cubic Hf4Ta4MnRu7 (P-43m) | HSE | near-Fermi-level density of states (DOS, window half-width ≈ 0.4 eV) 0.447 states/eV per atom
monoclinic Mn2FePtNi8 (Cm), -1.6% biaxial strain in the (100) plane | r²SCAN | near-Fermi-level density of states (DOS, window half-width ≈ 0.4 eV) 0.508 states/eV per atom | degree of spin polarisation around EF -34.31 % | maximum site-projected spin moment 3.648 μB | ΔE vs. the undeformed cell 7.250 meV per atom | mean in-plane stress σ∥ (positive = tensile) -6.413 GPa
tetragonal manganese mononitride (I4/mmm), +2% biaxial strain in the (001) plane, other dimensions held | LDA | near-Fermi-level density of states (DOS, window half-width ≈ 0.4 eV) 0.690 states/eV per atom | maximum site-projected spin moment 2.520 μB | magnetocrystalline anisotropy energy (MAE, easy axis positive) 0.022 meV per atom | MAE per unit volume (positive for easy-axis anisotropy) 0.411 MJ/m³ | local orbital moment on the most magnetic species -0.001 μB | ΔE vs. the undeformed cell 10.65 meV per atom; vs experiment: unstrained MnN (theta-MnN, tetragonally distorted NaCl type, I4/mmm): ordered moment 3.3 μB (for Mn, 300 K, neutron powder diffraction)
tetragonal ScSb2 (P4/nmm) | PBEsol+SOC | near-Fermi-level density of states (DOS, window half-width ≈ 0.4 eV) 0.583 states/eV per atom
hexagonal Ti3GaN2 (P6_3/mmc), at 7.5 GPa | MGGAC | near-Fermi-level density of states (DOS, window half-width ≈ 0.4 eV) 0.450 states/eV per atom
rhombohedral MnFeCo4Ga2 (R3m), R3m order with 50% unlike pairs | r²SCAN | near-Fermi-level density of states (DOS, window half-width ≈ 0.4 eV) 0.614 states/eV per atom | degree of spin polarisation around EF -12.60 % | maximum site-projected spin moment 3.210 μB | E_rel (reference: R-3m ordering, 100% unlike pairs) 44.93 meV per atom
orthorhombic WRu6Ti5 (Cmmm) | LDA | near-Fermi-level density of states (DOS, window half-width ≈ 0.4 eV) 0.750 states/eV per atom
Ti2VTe4 (P-1), +0.8% biaxial strain in the (001) plane | GGA-PBEsol | near-Fermi-level density of states (DOS, window half-width ≈ 0.4 eV) 0.756 states/eV per atom | maximum site-projected spin moment 1.867 μB | ΔE vs. the undeformed cell 0.909 meV per atom | mean in-plane stress σ∥ (positive = tensile) 0.757 GPa
monoclinic Ag2PdAu9 (C2/m) | GGA-PBEsol | near-Fermi-level density of states (DOS, window half-width ≈ 0.4 eV) 0.311 states/eV per atom
orthorhombic Ti8SnGeN4O2 (Imm2) | r²SCAN+D3(BJ) | near-Fermi-level density of states (DOS, window half-width ≈ 0.4 eV) 0.501 states/eV per atom
cubic AuBiAs (P2_13) | r²SCAN | near-Fermi-level density of states (DOS, window half-width ≈ 0.4 eV) 0.417 states/eV per atom | GH 25.92 GPa | VRH-averaged elastic modulus E 70.51 GPa | second-order elastic constant C11 129.4 GPa | second-order elastic constant C12 61.49 GPa | second-order elastic constant C44 21.62 GPa
trigonal Hf2Ni4ZnGa (P-3m1) | OFR2 | near-Fermi-level density of states (DOS, window half-width ≈ 0.4 eV) 0.581 states/eV per atom
LaPt5 (R3m) | rVV10 | near-Fermi-level density of states (DOS, window half-width ≈ 0.4 eV) 0.942 states/eV per atom
HfTa6P4 (P-6m2) | GGA-PBEsol | near-Fermi-level density of states (DOS, window half-width ≈ 0.4 eV) 0.655 states/eV per atom
Pd6AuCu2Sn3 (Pmmm) | HSEsol+SOC | near-Fermi-level density of states (DOS, window half-width ≈ 0.4 eV) 0.348 states/eV per atom
orthorhombic Ta6NbMo5 (Immm) | vdW-DF3-opt1 | near-Fermi-level density of states (DOS, window half-width ≈ 0.4 eV) 0.874 states/eV per atom